DFT results

PET-OMat-S+D3(BJ) (machine-learned potential) gives ordered Ta0.5Nb0.5P in Pc, monoclinic ((001) biaxial strain, ε = +1%) a cell volume per atom of 15.7 A^3/atom.

MACE-MPA-0 (machine-learned potential) gives ordered In0.5Ga1.5O3 in Cm, monoclinic a cell volume per atom of 11.8 A^3/atom.

optB88-vdW gives KCaCl3 in Pm-3m, cubic a calculated lowest direct band-gap energy E_dir of 5.091 eV.

GGA-PBEsol predicts that ordered Hf0.5Zr0.5 in P-6m2, hexagonal (under an applied pressure of 1.5 GPa) has a cell volume per atom of 21.8 A^3/atom.

r2SCAN+D3(BJ)-ATM predicts that skutterudite LaRu4P12 (+1% uniaxial deformation along [001]) has an electronic DOS in a window of about ±0.4 eV centered on the Fermi energy of 0.202 states/eV per atom, a strain energy E_s of 1.309 meV atom⁻¹ and a uniaxial normal stress (compression negative) of 2.695 GPa.

SevenNet-0 (machine-learned potential) gives TiIrAl2 in I4/mmm, tetragonal (remark: doubtful) a bulk modulus of 177 GPa.

GGA-PBEsol gives CuGaS2 in P3m1, trigonal ((0001)-plane biaxial strain: +2%, cell clamped out of plane) (remark: doubtful) an average nearest-neighbour interatomic distance of 2.276 Å and a minimum first-shell coordination distance d_min of S of 2.244 Å.

SCAN predicts that C15 CaIr2 in Fd-3m has a calculated electronic band gap of 0.00 eV. Experimentally, it has a band gap of 0 eV (a metal, no gap).

GFN1-xTB (tight binding) predicts that anatase (TiO2) ((001) biaxial strain, ε = -0.75%) has a strain energy E_s of 0.774 meV atom⁻¹ and an average in-plane stress (tensile positive) of -1.620 GPa.

r²SCAN predicts that Co2N3 in P-3m1, trigonal (remark: doubtful: it includes the strain energy of another functional's geometry) has a formation enthalpy of 0.49 eV atom⁻¹.

rev-vdW-DF2 predicts that PtPdSe2S2 in P2_1, monoclinic (+1.5% uniaxial deformation along [100]) (remark: doubtful: the gap is so narrow that the bands may be crossed or inverted) has a calculated lowest direct band-gap energy E_dir of 0.661 eV.

r²SCAN gives PtBi2 in Pa-3, cubic (in the unit cell of PtSb2) an average nearest-neighbour interatomic distance of 2.688 Å and an average of the 4 shortest interatomic distances from the Bi site of 2.745 Å.

GGA-PBEsol predicts that Cd2Be2ZnTe5 in R3m, rhombohedral has a harmonic average of the effective mass of holes over crystal directions of 0.270 m_0.

vdW-DF-cx predicts that In2Ga2As3Sb in P3m1 has a cell volume per atom of 27.9 A^3/atom.

GGA-PBEsol predicts that ordered Hf0.5Ti0.5Ge in Amm2, orthorhombic ((001) biaxial strain, ε = +2%) has a cell volume per atom of 17.1 A^3/atom.

PBE+U predicts that Y2Ni2Ga2O9 in Pbam, orthorhombic has a cell volume per atom of 12.8 A^3/atom.

GGA-PBE gives ordered Hf0.5Zr0.5NbN2 in Pmmm, orthorhombic ((100) biaxial strain, ε = +1.5%) a cell volume per atom of 11.5 A^3/atom.

PBE+D3(BJ) predicts that 2H-WSe2 ((0001) biaxial strain, ε = +3%) has a calculated lowest direct band-gap energy E_dir of 1.225 eV. Measurements on unstrained WSe2 (P63/mmc) find a smallest direct gap of 1.62 eV (300 K, piezoreflectance).

DFT-LDA predicts that cubic CsI has a Voigt–Reuss–Hill shear modulus of 10.03 GPa, an aggregate Young's modulus Y (VRH) of 25.14 GPa, a second-order elastic constant C11 of 29.47 GPa, a second-order elastic constant C12 of 10.64 GPa and a second-order elastic constant C44 of 10.47 GPa. In the lab, it shows a shear modulus of 7.1 GPa (cubic, 293 K, polycrystalline average calculated from single-crystal elastic data), a Young's modulus of 18 GPa (cubic, 293 K, polycrystal average from single-crystal data), a C11 of 24.46 GPa (CsCl type, single crystal, 298 K), a C12 of 6.7 GPa (single crystal, 298 K, adiabatic) and a C44 of 6.2 GPa (cesium chloride, single crystal).

GGA-PBEsol gives Ag3PO4 in P-43n a cell volume per atom of 13.4 A^3/atom. When it is measured, the volume is 13.68 Å³/atom (diffraction).

GGA-PBEsol predicts that cubic K2SnBr6 in Fm-3m has a calculated lowest direct band-gap energy E_dir of 1.036 eV.

SevenNet-0 (machine-learned potential) predicts that LaYLu2O6 in R32 has a formation enthalpy of -3.52 eV atom⁻¹.

GGA-PBE gives YZnIn in Imma, orthorhombic (+3% uniaxial deformation along [010]) a longest In bond length in the first coordination shell of 3.411 Å and an average lateral strain of -0.680 %.

GGA-PBE predicts that Ni6As2P in P-6, hexagonal ((0001) biaxial strain, ε = +2.25%) (remark: doubtful: the k-mesh, or the interpolation on it, may be too coarse) has an electronic DOS in a window of about ±0.2 eV centered on the Fermi energy of 0.657 states/eV per atom.